Simulation summary

Task: estimate the DFT-r2SCAN result for magnesium tin nitride (space group Pna21, orthorhombic).
Answer: magnetization M 0.00 μB/atom

Q: What does DFT-r2SCAN give for ThFeAl (space group Imma)?
A: The magnetization M is 0.00 μB/atom.

Q: What does DFT-r2SCAN give for La3FeO6 (space group Cmc21, orthorhombic)?
A: The crystallographic density Dx is 5.96 g/cm3, the energy relative to competing phases is 1 meV per atom and the cohesive energy (E_coh) is 6.59 eV atom⁻¹.

Task: estimate the r²SCAN+U result for Li2MoO4 (space group R-3).
Answer: magnetization M 0.00 μB/atom

Task: estimate the r²SCAN+rVV10 result for In2SnSe (space group I-42d, tetragonal) (remark: the crystal is unstable).
Answer: energy released on O2 uptake 6.65 eV per molecule

Q: What does DFT-r2SCAN give for ScHf3N2 (space group P-3m1)?
A: The ΔEf is -1.34 eV atom⁻¹.

Q: What does derived from DFT (r²SCAN) give for pyrochlore Y2Ti2O7 (space group Fd-3m)?
A: The band gap of the r2SCAN starting point for G0W0 is 3.33 eV.

Q: What does r²SCAN+rVV10 give for a (001) slab of Ca7Sb3N2 (space group I4/mmm, tetragonal)?
A: The work function Φ is 4.22 eV.

Task: estimate the DFT-HSE06 result for LiBeBO3 (space group P-1, triclinic).
Answer: calculated bandgap 8.16 eV

Task: estimate the DFT-r2SCAN result for a (001) slab of Na3PdIn3O8 (space group C2/m, monoclinic).
Answer: surface energy γ 0.71 J/m2

Q: What does DFT-r2SCAN give for a (210) slab of rutile iridium oxide?
A: The work function Φ is 5.73 eV.

Task: estimate the DFT-r2SCAN result for NaLa2OsO6 (space group P21/c, monoclinic).
Answer: maximum altermagnetic spin splitting 0.06 eV, average AM spin splitting 0.012 eV and energy by which the lowest altermagnetic ordering is favored over its best non-AM competitor -0.9 meV per magnetic atom

Q: What does DFT-r2SCAN give for Mn5Ga2Si (space group I4/mmm, tetragonal)?
A: The ΔEf is -0.21 eV atom⁻¹.

Q: What does DFT-r2SCAN give for YCoGa3Ge (space group I4mm, tetragonal)?
A: The shear modulus μ is 57 GPa and the Young's modulus is 143 GPa.

Q: What does DFT-r2SCAN give for a (221) slab of Ti2MnCu (space group Fm-3m, cubic) (no spin)?
A: The work function Φ is 3.75 eV.

Task: estimate the DFT-r2SCAN result for Ba2ZnO3 (space group Pnma, orthorhombic).
Answer: volume 17.2 Å^3/atom
Measurements on Ba2ZnO3 (C2/c) find a volume of 17.36 Å³/atom (diffraction).

Task: estimate the DFT-r2SCAN result for Sc2Zr2Co2In5 (space group P2/m, monoclinic).
Answer: maximum local magnetic moment 1.07 Bohr magnetons, saturation magnetic polarisation Js 0.00 T, Fermi-level spin polarization magnitude 0.00 % and ferromagnetic stabilization energy relative to the lowest competing magnetic order -23 meV per magnetic atom

Q: What does DFT-r2SCAN give for CaY2BeO5 (space group Pna21, orthorhombic)?
A: The magnetization M is 0.00 μB/atom.

Q: What does revTPSS give for Cu3Al (space group Pmmn, orthorhombic)?
A: The ΔEf is -0.20 eV atom⁻¹.
As measured, Cu3Al (phase not stated) has a formation enthalpy of -16.8 kcal/mol (298 K).

Task: estimate the DFT-r2SCAN result for a (201) slab of Sc2Pt (space group Pnma, orthorhombic).
Answer: surface energy γ 1.42 J/m2

Q: What does a photovoltaic cell's simulation (drift-diffusion, with HSE06's gap and AMSET on r²SCAN's bands) give for Bi3SbS6 (space group P21/m, monoclinic) (light: 450, lifetime: 1, gap: HSE06, bands: semilocal)?
A: The PCE under a 450 nm laser is 36.4 %, the Voc under 450 nm laser irradiation is 1.19 V, the short-circuit current density Jsc normalized to laser irradiance at 450 nm is 362 mA/W and the FF (laser, λ = 450 nm) is 84 %.

Task: estimate the PBEsol+DMFT at 600 K with a fixed double counting, paramagnetic result for Ti5S4 (space group I4/m, tetragonal).
Answer: calculated paramagnetic-phase band gap from dynamical mean-field theory 0.0 eV, effective mass enhancement from dynamical mean-field theory 1.29, DMFT electronic specific heat coefficient per formula unit 20.9 mJ/(mol K²), largest equal-time local moment along one axis in DMFT 1.63 Bohr magnetons and largest long-lived local moment along one axis in paramagnetic DMFT 0.22 Bohr magnetons

Task: estimate the DFT-HSE06 result for Ag2MgSiSe2S2 (space group C2, monoclinic).
Answer: calculated bandgap 2.20 eV

Q: What does DFT-r2SCAN give for cubic lutetium oxide?
A: The shear modulus μ is 75 GPa and the Young's modulus is 195 GPa.
Experimentally, it has a shear modulus of 69.31 GPa (Mn2O3 type, polycrystal, 293 K, 96% dense, resonance) and a Young's modulus of 200 GPa (ceramic).